DFT results

| Crystal | Symmetry | System | Functional | Remark | Result |
|---|---|---|---|---|---|
| Nb3Be2B4 | C2/m | - | r²SCAN | - | computed bandgap 0.00 eV |
| SnGe4Te4Se | R3m | Na on Sn's site | a hydrogen-like model (on r2SCAN's band mass) | a hydrogen-like estimate | acceptor level above the VBM 0.00 eV; deepest defect level measured from the nearest band edge 0.00 eV |
| tetragonal Ag2MgO4 | I4_1/a | - | HSE06 | - | computed bandgap 2.37 eV |
| monoclinic BaRh2Si9 | C2/c | - | the study of doping limits (r2SCAN, against HSE06's band edges) | - | depth of the n-type pinning level below the bottom of the conduction band -0.70 eV; p-type pinning level E_pin − E_VBM -0.41 eV; doping limit (lesser of n-type and p-type) -0.70 eV |
| tetragonal BaAg6Ga2 | P4/mmm | - | r²SCAN | - | cell volume per atom 20.8 Å^3/atom |
| BaHgSe2 | Pmc21 | - | r2SCAN+rVV10 | - | net magnetization 0.00 μ_B/atom |
| rhombohedral Ba3Nb2O8 | R-3 | - | r²SCAN | - | incompressibility 73 GPa |
| langasite-type Sr3Ga3TaSi2O14 | - | - | an estimate of Ce³⁺'s light (PBEsol ΔSCF and a learned potential's force constants, scaled to measurement) | - | predicted energy of the 5d–4f luminescence of Ce³⁺ 3.43 eV |